According to MACE-MPA-0 (machine-learned potential), hafnium germanate (101) (space group I41/a, tetragonal) (8.8 Å film) has a surface energy of 1.43 J/m².
At the PW91 level, ZrTaC2 (110) (space group P4/mmm, tetragonal) (6.9 Å film) shows a work function of 3.35 eV.
At the r2SCAN level, TaW2Si6 (100) (space group C2/m, monoclinic) (15.8 Å film) shows a work function of 4.38 eV.
At the PBEsol level, CoAgAl2 (space group P4/mmm, tetragonal) (remark: doubtful) shows a mean Fermi velocity of 5.836 10⁵ m/s.
At the PBE level, ordered PdGe0.5Si0.5 (space group Pmn21, orthorhombic) shows a formation energy of -0.49 eV per atom.
According to rigid-ion Morse (force field), zinc oxide (110) (space group F-43m, cubic) (6.5 Å film) has a surface energy of 1.29 J/m².
At the SevenNet-0 (machine-learned potential) level, Hg2MnReO6 (space group Fm-3m, cubic) (remark: not the ground state) shows a shear modulus (Hill average) of 7.62 GPa, a Young's modulus (Hill average) of 22.35 GPa, a highest zone-centre vibration of the computed cell of 780.1 cm⁻¹ and a Poisson's ratio (Hill average) of 0.466.
According to PBEsol, HInO2 (100) (space group Pmn21, orthorhombic) (4.9 Å film) has a distance between the film's outermost nuclei of 3.530 Å and a shortest distance between two atoms of 1.060 Å.
At the WC level, Cd2HgTe3 (100) (space group I-4m2, tetragonal) (7.1 Å film) shows an electron affinity of 4.08 eV.
According to rSCAN, the (110) surface of Hf (space group Fm-3m) (4.7 Å film) has a work function of 3.53 eV. As measured, Hf (P63/mmc) has a work function of 3.53 eV (Richardson plot, bulk metal, thermionic emission).
According to PBEsol, zirconium nitride (10-10) (space group P63/mmc, hexagonal) (11.0 Å film) has a work function of 4.01 eV. In the lab, ZrN (Fm-3m) shows a work function of 3.9 eV.
According to PBE, Au3AgIn (space group P3m1, trigonal) has a lattice constant a of 4.614 Å and a lattice constant c of 5.711 Å.
At the PBE+D3 level, ordered In0.5Ga0.5S0.75Se0.25 (space group P3m1, trigonal) (under +1.5% of biaxial strain in the (0001) plane) shows a calculated widest gap near the Fermi level of 0.558 eV and a calculated gap between filled and empty levels of 0.558 eV.
According to PBE+D3, a sheet of Bi4Sb2Te9 (space group C2/m) (1 layer) has an ionization potential of 5.13 eV.
At the PET-OMat-S (machine-learned potential) level, ordered Sc0.5In0.5N (space group R-3m, rhombohedral) (remark: without LO-TO splitting) shows a highest zone-center phonon frequency of 545 cm⁻¹.
According to PBE, BeNi3Al2 (space group Cmmm, orthorhombic) has a lattice constant a of 4.017 Å, a lattice constant b of 12.01 Å, a lattice constant c of 2.771 Å, a density of 5.939 g/cm³, a mean distance to the nearest neighbour of 2.365 Å and a shortest distance between two atoms of 2.283 Å.
According to PBEsol, magnesium telluride (10-10) (space group P63mc, hexagonal) (7.9 Å film) has an ionization potential of 5.73 eV.
According to HSE06, rock-salt KCl (space group Fm-3m) has a calculated smallest direct gap of 6.657 eV. Experimentally, KCl (Fm-3m) has a band gap of 8.7 eV.
According to optB88-vdW, ordered Ti3Al0.75In0.25N (space group Im-3m, cubic) (remark: doubtful: it includes the strain energy of another functional's geometry) has a formation energy of -1.04 eV per atom.
At the RPBE level, a (100)-oriented film of NbMo (about 8 Å thick, with Ta for the outermost Mo) (remark: doubtful) shows a density of states within about 0.2 eV of the Fermi level of 1.031 states/eV per atom.
At the PBE level, the (010) surface of Co4Pd (space group Immm) (3.5 Å film) shows a spin polarisation near the Fermi level of -74.27 % and a largest spin moment on one atom of 1.886 μB.
At the MACE-MPA-0 (machine-learned potential) level, Ti3Mo3Al2C4 (space group P3m1, trigonal) shows a shear modulus (Hill average) of 103.0 GPa, a Young's modulus (Hill average) of 257.3 GPa, an elastic constant C11 of 335.9 GPa, an elastic constant C12 of 133.9 GPa, an elastic constant C13 of 88.82 GPa and an elastic constant C33 of 262.9 GPa.
At the rVV10 level, MoSTe (space group Cm) shows a lattice constant a of 13.94 Å, a lattice constant b of 3.406 Å, a lattice constant c of 10.13 Å, a density of 6.208 g/cm³, a mean distance to the nearest neighbour of 2.536 Å and a β of the conventional cell of 121.5 °.
According to PBEsol, a (100)-oriented film of zirconia (about 10 Å thick, with Se for the outermost O) has a calculated band gap of 0.62 eV.